Computed values

## rhombohedral SnCd3SeTe3 [R3m]
PET-OMAD-S (machine-learned potential) results
lowest optical phonon at the zone centre (negative if imaginary): 27.88 cm⁻¹

## Mg2SiO4 [Cmc21], at 10 GPa
r²SCAN results
remark: without LO-TO splitting
top optical phonon: 940 cm⁻¹
experiment: Mg2SiO4 (Fd-3m) at ambient pressure: highest zone-centre phonon = 834 cm⁻¹ (Raman)

## rhombohedral HgSiF6 [R-3]
r²SCAN results
lattice constant a: 5.005 Å
lattice constant c: 13.78 Å
density: 5.709 g/cm³
mean distance to the nearest neighbour: 1.772 Å

## trigonal InAl3SbAs3 [P3m1]
LDA results
hole mass (harmonic mean over directions): 0.200 m_e

## YNiGa2 [R-3m]
PBEsol results
remark: without LO-TO splitting
top optical phonon: 252 cm⁻¹

## orthorhombic NbTi3C2Si2 [Pmm2]
r²SCAN results
lattice constant a: 2.998 Å
lattice constant b: 5.684 Å
lattice constant c: 6.491 Å
density: 4.755 g/cm³
mean distance to the nearest neighbour: 2.277 Å

## tetragonal Cd2SeO [P-4m2]
r²SCAN results
remark: doubtful: the cell and its end members may not have kept one structure
energy of mixing from CdSe and CdO in the F-43m structure: 91.87 meV/atom

## wurtzite CdSe [P63mc], -2.25% uniaxial strain along [11-20]
SOGGA results
volume: 27.8 Å³ per atom
experiment: unstrained CdSe (P63mc): volume = 28.05 Å³/atom (diffraction)

## tetragonal Pb2NbO4 [I4/mmm]
r²SCAN+rVV10 results
energy of formation: -1.88 eV per atom

## tetragonal ZrTiSi2O8 [I-4m2]
HSE06+BSE results
binding energy of the lowest direct exciton: 0.618 eV
energy of the lowest bright exciton: 3.809 eV
refractive index at 589 nm with excitons: 2.221

## Ti3Ga5 [Pmmm]
vdW-DF3-opt1 results
energy of formation: -0.47 eV per atom

## tetragonal PbMg2H6 [P4/mmm]
r²SCAN results
remark: without LO-TO splitting
top optical phonon: 1760 cm⁻¹

## CaPdAgGa [R3m]
PET-OMAD-S (machine-learned potential) results
volume: 20.2 Å³ per atom

## Ba5Sb2OS [P4/mmm]
PBEsol results
volume: 35.2 Å³ per atom

## cubic Ti6PdCd [Pm-3]
PBEsol results
density of states within about 0.2 eV of the Fermi level: 1.284 states/eV per atom
shear modulus (Hill average): 51.47 GPa
Young's modulus (Hill average): 136.8 GPa
elastic constant C11: 227.2 GPa
elastic constant C12: 86.22 GPa
elastic constant C44: 41.62 GPa

## Al2AsSb [P-4m2]
MS2 results
mean electron mass: 0.21 electron masses